Computed values

Task: estimate the PET-MAD-S 1.6 (machine-learned potential) result for Pb3GeSi2N8 [Pm].
Answer: lowest ω_opt(Γ) (< 0 if imaginary) -212.9 cm-1

Task: estimate the PBE+D3(BJ) result for In3GaSe4 [P3m1, #156] (-2% equibiaxial strain in (0001)).
Answer: ΔE vs. the undeformed cell 6.167 meV/atom and ⟨σ_∥⟩ (tension positive) -1.776 GPa

Q: What does rev-vdW-DF2 give for SnZnS2 [R3m, #160] (with the lattice vectors of SnZnSe2)?
A: The effective mass of electrons is 0.41 m0.

Task: estimate the PET-OMat-S (machine-learned potential) result for Ta3Hf4ZrSi8 [Pmm2, #25].
Answer: ΔE_f -0.38 eV per atom

Task: estimate the rigid-ion Morse (force field) result for Si2GeO6 [C222] (-2% biaxial strain in the (001) plane).
Answer: V/N 14.6 A^3/atom

Task: estimate the revTPSS result for PtGa4 [Fmmm].
Answer: V/N 17.8 A^3/atom

Task: estimate the CHGNet 0.3.0 (machine-learned potential) result for alpha-titanium [P63/mmc, #194].
Answer: bulk elastic modulus 82 GPa
As measured, it has a bulk modulus of 105.1 GPa (α (hcp)).

Q: What does DFT (PBEsol) give for TaMoW2 [F-43m, #216]?
A: The D_calc is 16.72 g/cc, the mean nearest-neighbour distance is 2.750 angstrom, the length of lattice vector a is 6.350 angstrom and the average distance from the Mo site to its 8 nearest neighbors is 2.750 angstrom.

Task: estimate the DFT-LDA result for a freestanding sheet of Al2SeS (isotropic in-plane strain of +3%).
Answer: calculated VBM–CBM gap 1.81 eV

Q: What does PBE0@PBE give for GaAl2P3 [P3m1] (-0.8% biaxial strain in the (0001) plane)?
A: The calculated minimum direct band gap is 3.881 eV.

Task: estimate the DFT (PBEsol) result for wurtzite MgTe [P63mc] (-2% biaxial strain in the (11-20) plane).
Answer: V/N 32.8 A^3/atom
As measured, unstrained MgTe (P63mc) has a volume of 33.00 Å³/atom (diffraction).

Task: estimate the PET-OMat-S+D3(BJ) (machine-learned potential) result for HLuO2 [Pa-3, #205].
Answer: isotropic shear modulus μ (Hill approximation) 65.36 GPa, aggregate Young's modulus Y (VRH) 172.9 GPa, C11 236.7 GPa, C12 125.7 GPa, C44 72.94 GPa and Hill-averaged Poisson ratio 0.323